Calculated properties

Q: What does DFT-PBEsol give for trigonal InGaAlP3 [P3m1, No. 156]?
A: The hole mass (harmonic mean over directions) is 0.238 m_e, the shear modulus (Hill average) is 41.98 GPa, the Young's modulus (Hill average) is 106.8 GPa, the elastic constant C11 is 140.2 GPa and the elastic constant C12 is 49.22 GPa.

Task: estimate the PET-OMat-S (machine-learned potential) result for orthorhombic In2AlAsSb2 [F222, No. 22] (-1.5% biaxial strain in the (001) plane).
Answer: energy relative to the unstrained cell 3.606 meV/atom and mean in-plane stress, positive in tension -1.588 GPa

Task: estimate the PBE+D3(BJ) result for orthorhombic SiSe2 [Ibam, No. 72] (on the lattice of SiS2).
Answer: bulk modulus 29 GPa

Q: What does PBE0 give for AuI [P42/ncm] (+4.5% biaxial strain in the (001) plane, other dimensions held)?
A: The calculated band gap is 3.05 eV.

Q: What does WC give for delafossite CuCrO2 (remark: not the ground state)?
A: The magnetic moment is 0.75 μB per atom.

Q: What does DFT-PBE give for NaLaScNbO6 [C2/m] (+1% uniaxial strain along [100])?
A: The calculated smallest direct gap is 3.152 eV.

Q: What does SevenNet-0+D3(BJ) (machine-learned potential) give for hexagonal MoSeTe [P-6m2, No. 187] (-2.25% biaxial strain in the (0001) plane)?
A: The volume is 21.6 Å³ per atom.

Task: estimate the DFT-PBE result for cubic Cs2SeBr6 [Fm-3m, No. 225] (-1% biaxial strain in the (001) plane).
Answer: calculated smallest direct gap 1.752 eV

Task: estimate the DFT-PBEsol result for monoclinic HfZrS2Se2 [C2, No. 5] (C2 order with 50% unlike pairs).
Answer: energy relative to the C2 order with 67% unlike pairs -0.250 meV/atom

Task: estimate the DFT (r2SCAN) result for orthorhombic ZrVP [Pnma, No. 62] (-0.5% biaxial strain in the (100) plane).
Answer: density of states within about 0.4 eV of the Fermi level 0.456 states/eV per atom, energy relative to the unstrained cell 0.899 meV/atom and mean in-plane stress, positive in tension -1.729 GPa

Task: estimate the rSCAN result for hexagonal Sc2O2S [P6_3/mmc, No. 194] (+0.5% uniaxial strain along [1-100]).
Answer: electron effective mass 0.79 electron masses

Task: estimate the rev-vdW-DF2 result for trigonal GeBi2Sb2Te7 [P-3m1, No. 164] (remark: doubtful: the gap is so narrow that the bands may be inverted).
Answer: hole mass (harmonic mean over directions) 0.053 m_e

Q: What does PET-OMat-S (machine-learned potential) give for hexagonal Hf3Ta2Ga3 [P6_3/mcm, No. 193]?
A: The lowest optical phonon at the zone centre (negative if imaginary) is 51.74 cm⁻¹.

Task: estimate the DFT (r2SCAN) result for 1T-HfS2 [P-3m1] (-1.5% biaxial strain in the (0001) plane).
Answer: calculated smallest direct gap 1.886 eV

Task: estimate the PBEsol+U result for monoclinic ScCu2InO4 [C2/m, No. 12] (+3% biaxial strain in the (010) plane).
Answer: electron effective mass 0.45 electron masses

Task: estimate the DFT-PBE result for Pt4PbBi2Sb [Pmm2].
Answer: longest distance from Pb to its first shell of neighbours 2.922 Å

Q: What does DFT-PBEsol give for monoclinic CdHg2S3 [Cm, No. 8] (-3% biaxial strain in the (100) plane)?
A: The lattice constant a is 7.357 Å, the lattice constant b is 12.08 Å, the lattice constant c is 6.971 Å, the density is 6.892 g/cm³, the mean distance to the nearest neighbour is 2.503 Å and the shortest distance from S to its first shell of neighbours is 2.499 Å.

Task: estimate the rSCAN result for hexagonal NbP [P-6m2, No. 187].
Answer: density of states within about 0.2 eV of the Fermi level 0.237 states/eV per atom

Q: What does rev-vdW-DF2 give for hexagonal SiC [P-6m2, No. 187] (+1.2% biaxial strain in the (0001) plane)?
A: The volume is 14.1 Å³ per atom.
In experiments on unstrained SiC (R3m), the volume is 10.35 Å³/atom (diffraction).

Q: What does MACE-MPA-0 (machine-learned potential) give for monoclinic YScAl2O6 [P2_1/c, No. 14]?
A: The volume is 11.5 Å³ per atom.

Q: What does DFT-PBE give for orthorhombic ZrTiNbN3 [Imm2, No. 44] (+1.6% biaxial strain in the (001) plane, other dimensions held)?
A: The density of states within about 0.2 eV of the Fermi level is 0.427 states/eV per atom and the mean in-plane stress, positive in tension is 9.437 GPa.

Q: What does DFT-PBEsol give for tetragonal Ba2BiTaO6 [P4/mmm, No. 123]?
A: The formation energy is -2.48 eV per atom.

Q: What does DFT-PBEsol give for Ta3Mo5 [Pmmm] (-1.5% biaxial strain in the (010) plane)?
A: The density of states within about 0.2 eV of the Fermi level is 0.522 states/eV per atom, the energy relative to the unstrained cell is 9.191 meV/atom and the mean in-plane stress, positive in tension is -6.152 GPa.

Task: estimate the optB88-vdW result for trigonal WMoSe2Te2 [P3m1, No. 156] (-0.5% biaxial strain in the (0001) plane).
Answer: electron effective mass 0.57 electron masses